tetragonal Ge$_{5}$N$_{8}$Sn [I$\bar{4}$, tetragonal] was studied in optB88-vdW (remark: doubtful), where its direction-averaged hole mass m$_{h}$ (harmonic mean) equals 1.647 mₑ.
Within LDA, GeZrCSn [P3m1] is found to have a N(E) within ~0.2 eV of E$_{F}$ of 0.533 states/eV per atom and a mean Fermi speed of 3.563 10⁵ m/s.
ZrCuSiAs-type LaMnAsO [P4/nmm] (at 4 GPa) was studied in LDA, where its net magnetization equals 0.0 Bohr magnetons per atom.
As measured, unstrained BiCuS2 (Pnma) has a band gap of 1.65 eV (approximate value). emplectite BiCuS$_{2}$ ((001)-plane biaxial strain: +1.2%) was studied in PBEsol+U, where its calculated E$_{g}$ equals 0.6 eV.
PbCdS2 [P4/mmm] was studied in PET-OMAD-S (machine-learned potential), where its atomic volume equals 23 Å³ per atom.
Within r2SCAN, monoclinic GaInSTe [Pm, monoclinic] ((001)-plane biaxial strain: +2.4%) is found to have a direction-averaged hole mass m$_{h}$ (harmonic mean) of 1.081 mₑ.
Sr2PbNbO6 [P4/mmm] was studied in SevenNet-0 (machine-learned potential), where its heat of formation equals -2.3 eV/atom.
orthorhombic Al$_{6}$As$_{6}$GaSb [Imm2, orthorhombic] was studied in PET-OMAD-S+D3(BJ) (machine-learned potential), where its heat of formation equals -0.3 eV/atom.
Within MACE-MPA-0 (machine-learned potential), LuBiAl2O6 [Fm-3m] is found to have an atomic volume of 10 Å³ per atom.
Within r2SCAN+D3(BJ), monoclinic S$_{5}$Te$_{3}$V$_{2}$W$_{2}$ [Cm, monoclinic] ((100)-plane biaxial strain: -2.4%) is found to have a calculated E$_{g}$ of 0.0 eV.
Within PBE, B2 AlNi (-2.4% axial strain in the [001] direction) (remark: doubtful) is found to have an E$_{strained}$ − E$_{unstrained}$ of 1.724 meV atom⁻¹.
Within PBE, orthorhombic AlBiInP [Pmm2, orthorhombic] is found to have a heat of formation of -0.1 eV/atom.
Within PET-OMAD-S (machine-learned potential), a sheet of tin oxide (SnO) (+2.4% uniaxial strain along the shortest lattice vector) (remark: without LO-TO splitting) is found to have a top zone-centre optical mode of 468 1/cm.
Experimentally, InTe (tetragonal TlSe-type, I4/mcm) has a band gap of 0.4 eV (77 K, scanning tunnelling spectroscopy). monoclinic indium telluride (InTe) [C2/m, monoclinic] was studied in HSE03 (remark: doubtful: the step to a band edge, which was taken from another method's bands, may not hold here), where its calculated E$_{g}$ equals 0.4 eV.
Within PBEsol, tetragonal barium titanium tin oxide (Ba$_{2}$TiSnO$_{6}$) [P4/mmm, tetragonal] ((001)-plane biaxial strain: +0.8%) is found to have an atomic volume of 13 Å³ per atom.
monoclinic vanadium tantalum titanium carbide (V$_{2}$TaTiC$_{4}$) [P2/c, monoclinic] was studied in PBE, where its shortest bond length from V to its first coordination sphere equals 2.084 angstrom and its maximum first-shell V–neighbour separation r$_{max}$ equals 2.145 angstrom.
tetragonal Fe-Co-Ni compound Fe$_{2}$CoNi [P4/mmm, tetragonal] was studied in WC, where its N(E) within ~0.2 eV of E$_{F}$ equals 1.144 states/eV per atom, its mean Fermi speed equals 2.857 10⁵ m/s, its DOS spin polarization near E$_{F}$ equals -14.59 % and its maximum local spin moment equals 2.399 μB.
HfMoN2 [P-6m2] (+3% shear strain between [11-20] and [1-100]) was studied in PBEsol (remark: doubtful), where its E$_{strained}$ − E$_{unstrained}$ equals 1.436 meV atom⁻¹.
Within PBEsol, Pb3SnHf2O9 [P4/mmm] (remark: doubtful) is found to have a conduction-band effective mass of 0.28 mₑ.
Within PBE, ZnGeN2 [P3m1] (remark: doubtful) is found to have an avg. 1NN shell distance (Ge site) of 1.795 angstrom.
Cd2ZnS2Se [P3m1] (+2.25% biaxial strain in the (0001) plane, other dimensions held) was studied in HSE06@PBE, where its calculated E$_{g}$ equals 1.6 eV.
Within PBE, monoclinic molybdenum rhenium telluride (MoReTe$_{4}$) [Cm, monoclinic] (remark: doubtful: it includes the strain energy of another functional's geometry) is found to have a heat of formation of 0.0 eV/atom.
Within PBE, rhombohedral BrSbZn$_{2}$ [R$\bar{3}$m, rhombohedral] is found to have a heat of formation of -0.2 eV/atom.
Within PET-OMat-S (machine-learned potential), monoclinic Ge$_{2}$SeSn$_{2}$Te$_{3}$ [Cm, monoclinic] is found to have a bulk elastic modulus of 29 GPa.